| Crystal | Symmetry | System | Functional | Remark | Result | experiment |
|---|---|---|---|---|---|---|
| Mn₂Sb₂Te₅ | P3̄m1 | ε_[112̄0] = -0.75%, uniaxial | PBE+D3(BJ) | - | avg. transverse strain ε_T 0.216 % | - |
| TiTaB₂ | R3̄m | - | DFT-r2SCAN | doubtful: it includes the strain energy of another functional's geometry | E_f -0.58 eV atom⁻¹ | - |
| MnFePt | Cm | - | SCAN | doubtful: it includes the strain energy of another functional's geometry | E_f -0.16 eV atom⁻¹ | - |
| Mo₃VS₈ | Imm2 | ε_[001] = +0.5%, uniaxial | PBE+D3(BJ) | - | electronic DOS in a window of about ±0.4 eV centered on the Fermi energy 0.243 states/eV per atom; E(ε) − E(0) 0.252 meV/atom; σ (uniaxial, tension positive) 1.033 GPa | - |
| PbSiCl₆ | P312 | +1.5% shear, axes [112̄0] and [0001] | PBEsol+D3 | doubtful | orientationally averaged effective hole mass (harmonic average) 2.190 m_0 | - |
| SnGeSi | P3m1 | ε_[112̄0] = -3%, uniaxial | PET-OMAD-S (machine-learned potential) | - | average volume per atom 25.1 Å3/atom | - |
| Cr6SiAs | Pm-3 | - | DFT-PBE | doubtful | ρ_calc 7.338 g/cc; mean NN distance 2.312 Å; lattice constant a 4.545 Å; mean Cr-site bond distance (CN = 14) 2.641 Å | - |
| HfNbC₂ | Imma | - | DFT-PBE | - | ρ_calc 10.35 g/cc; mean NN distance 2.268 Å; lattice constant a 6.443 Å; lattice parameter b 9.122 Å; cell parameter along the c axis 6.451 Å | - |
| cotunnite-type CaH₂ | - | - | HSE06@PBE | - | calculated min. direct gap 5.032 eV | - |
| CdZnSSe | P3m1 | +3.6% uniaxial deformation along [0001], cell otherwise fixed | LAK | - | CBM effective mass 0.16 m_0 | - |
| Ca₂SSe | P6̄m2 | - | DFT-PBE | without LO-TO splitting | top zone-centre optical mode 223 1/cm | - |
| Ag2AlInTe4 | I-4 | - | DFT-r2SCAN | - | average volume per atom 32.3 Å3/atom | - |
| HfVN₂ | Pmmn | - | MACE-MPA-0 (machine-learned potential) | without LO-TO splitting | top zone-centre optical mode 549 1/cm | - |
| KFe₂S₆ | Fd3̄m | - | MACE-MPA-0 (machine-learned potential) | not the ground state | E_f -0.23 eV atom⁻¹ | - |
| Sr₂HfRuO₆ | C2/m | (001) biaxial strain, ε_∥ = +4.5%, ε_⊥ = 0 | vdW-DF-cx | - | magnetic moment per atom 0.20 μ_B/atom | - |
| zinc-blende CdTe | F-43m | at 1 GPa | DFT-PBEsol | doubtful | direction-averaged optical dielectric constant 9.266 | CdTe (F-43m) at ambient pressure: electronic permittivity 7.3 |
| Cu₁₂AlZnBi₂ | P6̄m2 | ε_[112̄0] = -2.4%, uniaxial | AM05 | - | electronic DOS in a window of about ±0.4 eV centered on the Fermi energy 0.312 states/eV per atom | - |
| LaScCr₂O₆ | R3 | under 5 GPa | DFT-PBE | doubtful | CBM effective mass 1.19 m_0 | - |
| Ga₃Al₂As₂Sb₃ | Imm2 | - | PET-MAD-S 1.6+D3(BJ) (machine-learned potential) | - | Hill shear modulus 33.64 GPa; VRH-averaged elastic modulus E 84.45 GPa; Voigt-Reuss-Hill Poisson ratio ν_VRH 0.255; H_V (empirical estimate) 5.080 GPa; polycrystalline longitudinal elastic wave velocity v_l 4.546 km s⁻¹; transverse sound velocity v_t of the polycrystalline aggregate 2.606 km s⁻¹ | - |
| AuCu3Sn4 | Pmma | - | DFT-PBEsol | - | E_f -0.08 eV atom⁻¹ | - |
| LaCu₂ | P6/mmm | - | DFT-PBEsol | - | electronic DOS in a window of about ±0.2 eV centered on the Fermi energy 0.612 states/eV per atom; avg. Fermi velocity v_F 5.376 10⁵ m/s | - |
| SnSi₅C₆ | P3m1 | ε_[112̄0] = +3%, uniaxial | GFN1-xTB (tight binding) | - | orientationally averaged effective hole mass (harmonic average) 1.153 m_0; E(ε) − E(0) 10.81 meV/atom; σ (uniaxial, tension positive) 9.835 GPa | - |
| hexagonal VB₂ | - | - | PET-MAD-S 1.6 (machine-learned potential) | - | Hill shear modulus 239.6 GPa; VRH-averaged elastic modulus E 540.5 GPa; elastic stiffness c11 622.0 GPa; elastic stiffness c12 106.0 GPa; elastic stiffness c13 55.69 GPa; elastic stiffness c33 517.4 GPa | Young's modulus 510 GPa |
| LiAlH4 | I41/a | -1% uniaxial strain along [001] | DFT-PBEsol | - | CBM effective mass 0.49 m_0 | - |
| Mg₂SnSiN₄ | I4̄ | +0.75% biaxial strain parallel to (100) | DFT-PBE | - | E(ε) − E(0) 0.870 meV/atom; avg. in-plane stress (+ = tension) 1.560 GPa | - |
| Hf₂ZrGeO₈ | P4̄m2 | under 1.5 GPa | DFT-PBE | - | calculated band-gap energy 1.09 eV | - |
| CoNi2Ge6 | Immm | - | rSCAN | doubtful: it includes the strain energy of another functional's geometry | E_f -0.10 eV atom⁻¹ | - |
| Sb2Te3 | R-3m | -0.5% biaxial strain in the (0001) plane | PBE+D3(BJ) | - | wavenumber of the lowest-lying optical phonon at the Brillouin zone centre (negative if imaginary) 52.01 1/cm | - |
| SnPbSi₆ | R3m | - | PW91 | - | wavenumber of the lowest-lying optical phonon at the Brillouin zone centre (negative if imaginary) 43.67 1/cm | - |
| B1 FeO | - | -2% biaxial strain parallel to (001) | DFT (LDA) | - | avg. Fermi velocity v_F 3.136 10⁵ m/s; largest atomic spin magnetic moment 3.324 μ_B; E(ε) − E(0) 4.478 meV/atom; avg. in-plane stress (+ = tension) -3.055 GPa | FeO (Fm-3m): ordered moment 4.03 μB (for Fe, for the composition Fe₀.₉₉O, at 8 K, by neutron diffraction, on a powder) |
| rocksalt GeS | - | - | rev-vdW-DF2 | - | E_f -0.35 eV atom⁻¹ | GeS (orthorhombic, Pnma): formation enthalpy -69 kJ/mol |
| CdHgZn₂S₄ | P3m1 | +2.4% biaxial strain parallel to (0001) | DFT-PBEsol | - | E(ε) − E(0) 8.121 meV/atom; avg. in-plane stress (+ = tension) 2.535 GPa | - |